At the DFT-r2SCAN level, Zr3Ir2Cu (space group No. 65) (-3% uniaxial strain along [001]) shows a volume of 18 Å³ per atom.
At the MACE-MPA-0 (machine-learned potential) level, La2Co2Si (space group R-3m) shows a volume of 23 Å³ per atom.
At the DFT-PBEsol level, Mg3Al2P4 (space group No. 15) (at 3 GPa) shows a volume of 19 Å³ per atom.
According to DFT-PBEsol, Mg2SnZnSe4 (space group No. 12) has a volume of 21 Å³ per atom.
At the DFT (LDA) level, Mg4Sc5Ni (space group No. 123) (-1% uniaxial strain along [001]) shows a volume of 20 Å³ per atom.
At the DFT-PBEsol level, Ti2CoRuGe2 (space group No. 26) shows a volume of 14 Å³ per atom.
At the MACE-MPA-0 (machine-learned potential) level, AlHfTaO6 (space group No. 102) shows a volume of 11 Å³ per atom.
At the SOGGA level, NaHg2GaS4 (space group No. 121) shows a volume of 24 Å³ per atom.
At the r2SCAN+rVV10 level, Ta2WVTe8 (space group P3m1) shows a volume of 27 Å³ per atom.
At the DFT-r2SCAN level, Ba4Sr3MgGe4 (space group No. 6) shows a volume of 34 Å³ per atom.
At the PET-MAD-S 1.6+D3(BJ) (machine-learned potential) level, CsClF6 (space group R-3) shows a volume of 17 Å³ per atom.
According to r2SCAN+D3(BJ), C14H12N2Se4 (space group No. 2) (at 2 GPa) has a volume of 11 Å³ per atom.
At the SG4 level, Ca3Ni8In (space group No. 160) (at 5 GPa) shows a volume of 14 Å³ per atom.
According to DFT-PBEsol, Ba3NaMg4 (space group No. 123) has a volume of 36 Å³ per atom.
At the CHGNet 0.3.0 (machine-learned potential) level, MgMoF6 (space group P-31c) (+1.6% biaxial strain in the (0001) plane) shows a volume of 14 Å³ per atom.
Experimentally, C2N2Se (Pbca) at ambient pressure has a volume of 18.94 Å³/atom (200 K, diffraction). At the DFT (LDA) level, C2N2Se (space group No. 64) (at 4 GPa) shows a volume of 15 Å³ per atom.